C<sub>30</sub>H<sub>12</sub>O<sub>4</sub> in P-1, at 8 GPa by rVV10 → volume 8 Å³ per atom [experimental value: C30H12O4 (P-1) at ambient pressure: volume = 9.64 Å³/atom (100 K, diffraction)]